DFT results

Crystal & Symmetry & Case & experiment & Method & Result \\
\hline
MgCu2-type BaPd$_2$ & - & - & - & r2SCAN+rVV10 & formation energy per atom -0.66 eV/atom \\
ilmenite-type sodium niobate & - & - & NaNbO3 (Pbcm): smallest direct gap 4.45 eV (295 K, spectroscopic ellipsometry), band gap 3.4 eV (approximate typical value); NaNbO3 (perovskite type): density 4.556 g/cm³ (X-ray cell volume) & r2SCANh & computed direct band gap 5.48 eV; computed E$_g$ (with SOC) 5.48 eV; theoretical density 4.28 g cm⁻³; signed distance to the hull of all other phases (positive above) -49 meV atom⁻¹ \\
LaAlS$_3$ & Pnma & - & - & r²SCAN & bulk modulus B$_0$ 86 GPa \\
LaY(BH$_4$)$_6$ & Fm$\bar{3}$ & - & - & r²SCAN & bulk modulus B$_0$ 29 GPa \\
NaBaTaNbO$_5$N & P4mm & - & - & r2SCAN+rVV10 & theoretical density 6.64 g cm⁻³; signed distance to the hull of all other phases (positive above) 58 meV atom⁻¹; E$_{coh}$ 6.47 eV/atom \\
ScZrInN & P6$_3$mc & - & - & r²SCAN & theoretical density 6.36 g cm⁻³; signed distance to the hull of all other phases (positive above) 9 meV atom⁻¹; E$_{coh}$ 5.54 eV/atom; density of states at the Fermi level 0.22 per eV per atom \\
LiLaMg$_2$ & P4/nmm & (110)-oriented surface & - & r²SCAN & surface energy per unit area 0.85 J m⁻² \\
Rh$_4$Zn$_3$Al & Im$\bar{3}$m & - & - & PBEsol & theoretical density 10.05 g cm⁻³; signed distance to the hull of all other phases (positive above) 7 meV atom⁻¹; density of states at the Fermi level 0.38 per eV per atom \\
SrLaAuTe$_3$ & Pnma & - & - & r²SCAN & theoretical density 6.77 g cm⁻³; signed distance to the hull of all other phases (positive above) 24 meV atom⁻¹; E$_{coh}$ 4.13 eV/atom \\
HgCd$_2$ & P6$_3$/mmc & (10$\bar{1}$0)-oriented surface & - & r2SCAN+rVV10 & vacuum work function 4.15 eV \\
CsRbZrTe$_3$ & P2$_1$/c & - & - & r²SCAN & bulk modulus B$_0$ 15 GPa \\
Mn$_2$BiTe & P4/nmm & double counting: fixed, bands: r2scan, kelvin: 600, wavelength: 5000 & - & r2SCAN+DMFT at 600 K with no U on the anions and a fixed double counting & E$_g$ from paramagnetic DMFT optics 0.0 eV; DMFT-calculated reflectivity R at λ = 5000 nm 70 %; absorption coefficient at a wavelength of 5000 nm from dynamical mean-field theory 14.5 per μm; optical spectral weight ratio SW_DMFT/SW_band (0.5 eV cutoff) 73 %; share of incident solar energy absorbed by a flat surface in DMFT 55 %; DMFT luminous transmittance of a 10 nm thick metallic film 41 % \\
NaCl-type zirconium monoarsenide & - & spin-orbit: if heavy & - & linear response in r2SCAN & dimensionless e-ph coupling constant 0.91 \\
NbBeSi & P63/mmc & - & - & r²SCAN & net magnetic moment μ 0.00 μB per atom \\
KSrIrWO$_6$ & F$\bar{4}$3m & - & - & PBEsol & bulk modulus B$_0$ 203 GPa \\
Sc$_3$Al$_8$Ge & Pmmm & - & - & phonons alone in r2SCAN, at 300 K & electron λ$_{mfp}$ (300 K, r2SCAN) 13.5 nm \\
ZrNb$_2$C$_3$ & I4/mmm & spin-orbit: if heavy & - & r²SCAN & logarithmic average phonon frequency ω$_{log}$ in r2SCAN, including any spin-orbit correction 23.2 meV; clean-limit London penetration depth 44 nm; clean-limit coherence length (r2SCAN, with any SOC correction) 33 nm; relative width of the superconducting gap distribution on the Fermi surface in r2SCAN, with any spin-orbit coupling correction 54 %; λ⟨ω²⟩ (r2SCAN, with any SOC correction) 1314 meV² \\
Ca$_2$ScTaO$_6$ & P$\bar{1}$ & (011)-oriented surface & - & r²SCAN & surface energy per unit area 1.43 J m⁻² \\
HgCdI4 & I-4 & - & - & at 0 K, LDA & maximum clamped Pockels coefficient r^S 15.79 pm/V; maximum n³r (clamped) 217.0 pm/V; maximum clamped n³r/ε (ε along the applied field) 21.49 pm/V \\
BaRuO4 & P21/c & - & - & r²SCAN & frequency of the softest optical mode at the Brillouin-zone center 35 cm^-1 \\
NiPt3O4 & Fmmm & temperature: 300 & - & Boltzmann equation in PET-OMat, on a structure that the potential relaxed and DFT didn't & mean lattice thermal conductivity κ$_L$ at 300 K (BTE, machine learning potential) 57.21 W/(m·K); BTE-calculated κ$_{latt}$ in the direction of easiest heat flow at 300 K (ML interatomic potential) 78.21 W/(m·K); lattice contribution to the thermal conductivity at 300 K, minimized over direction (Boltzmann equation, ML interatomic potential) 42.39 W/(m·K); anisotropy factor κ$_{lat}$(max)/κ$_{lat}$(min) at T = 300 K from the BTE with MLIP force constants 1.84; κ$_L$,avg (300 K, isotopically pure, BTE, MLIP) 59.59 W/(m·K); average phonon broadening relative to mode frequency at 300 K from the BTE with a machine-learning force field 0.42 % \\
Rb2Na2Sn2Sb2BrCl & R3m & - & - & HSE06+D3 & formation energy per atom -0.99 eV/atom \\
AlSi$_4$C$_4$N & R3m & - & - & HSE06 & minimum vertical separation between the two lowest conduction bands near the CBM (HSE06, up to 5 eV) 0.86 eV \\
PdAlGe & Amm2 & - & - & r²SCAN & formation energy per atom -0.29 eV/atom \\
YSiHBrF$_3$ & P2/m & - & - & HSE06 & computed direct band gap 3.20 eV; computed E$_g$ (with SOC) 3.20 eV \\
Zr$_4$N$_3$ & P4/mmm & - & - & r2SCAN with the coupling to phonons & electronic heat capacity coefficient γ$_{el}$ (r2SCAN functional) 22.25 mJ/(mol K²) \\
YIrH6 & F-43m & - & - & r²SCAN & net magnetic moment μ 0.00 μB per atom \\
ordered Ba$_{0.8}$Sr$_{0.2}$O & I4/mmm & - & - & HSE06 & net magnetic moment μ 0.00 μB per atom \\
LiYMgF$_6$ & P312 & - & - & r²SCAN & elastic shear modulus 42 GPa; elastic modulus (E) 107 GPa \\
CuPt2AuO6 & Cmmm & - & - & r2SCAN+U & atomic volume 11.9 Å³ per atom \\
Ba$_5$PdHf$_4$O$_{14}$ & P4/m & (001)-oriented surface & - & r2SCAN+rVV10 & surface energy per unit area 1.43 J m⁻² \\
YB$_2$C$_2$ & Pbam & - & YB2C2 (P4/mbm): shear modulus 87 GPa (polycrystal), Young's modulus 207 GPa (polycrystal) & PBEsol & elastic shear modulus 148 GPa; elastic modulus (E) 351 GPa \\